formula & space group & system & method & calculated bandgap energy [eV] & experimental value \\
\hline
In2AsSb & P3m1, #156 & under an applied pressure of 4.5 GPa & AM05 & 0.00 & InAs0.50Sb0.50 (alloy, zinc blende, F-43m): band gap 0.11 eV (film, 5 K, magneto-infrared transmission) \\
Sr2CrGeO6 & Fm-3m, #225 & - & DFT-LDA & 0.00 & - \\
Hf2SSe3 & P3m1 & +2.4% uniaxial strain along [11-20] & GW (G0W0 from LDA) & 0.76 & unstrained Hf2SSe3 (alloy, P-3m1): band gap 1.35 eV (300 K, optical absorption edge) \\
InAl3N4 & P3m1 & at 5 GPa & GW (G0W0 from PBE) & 2.68 & - \\